Calculated properties

crystal  space group  system  theory  remark  result  experiment
monoclinic As2Ga3InN2  Pm, #6  under uniaxial strain of +1% in the [010] direction, other dimensions fixed  WC  -  near-Fermi-level density of states (DOS, window half-width ≈ 0.2 eV) 0.124 states/eV per atom; E_strain 0.787 meV atom⁻¹; longitudinal stress in uniaxial tension (+) or compression (−) 1.314 GPa  -
tetragonal O6Pb2TiZr  P4/mmm, #123  initial symmetry P4/mmm  DFT-PBE  -  E_form -2.37 eV atom⁻¹  -
cubic Cl3NSr3  Pm-3m, #221  -  DFT-PBEsol  doubtful  average electronic part of the relative permittivity 4.853; orientationally averaged refractive index in the long-wavelength limit 2.203  -
rhombohedral AuLi7O4  R-3m, #166  under 8 GPa pressure  PBE0@PBE  -  computed bandgap 4.92 eV  -
trigonal Pt2S7SeSn2  P3m1, #156  -0.75% biaxial strain parallel to (0001)  PBE+D3(BJ)  -  out-of-plane strain ε_⊥ for the (0001) orientation 1.071 %  -
rhombohedral AgCrS2  R3m, #160  uniaxially strained by +0.75% along [1-100]  SevenNet-0 (machine-learned potential)  -  cell volume per atom 18.6 Å³ per atom  unstrained AgCrS2 (R3m): volume 17.93 Å³/atom (4 K, diffraction)
rhombohedral KSe2Ti  R3m, #160  (0001) in-plane biaxial strain of -4.5%, no out-of-plane cell relaxation  AM05  -  near-Fermi-level density of states (DOS, window half-width ≈ 0.2 eV) 0.591 states/eV per atom; average Fermi velocity 3.228 10⁵ m/s; maximum site-projected spin moment 0.000 Bohr magnetons  -
tetragonal NbP  I4_1md, #109  -0.8% biaxial strain parallel to (001)  PET-OMAD-S (machine-learned potential)  -  lowest zone-center optical phonon frequency (negative if imaginary) 171.3 cm⁻¹  -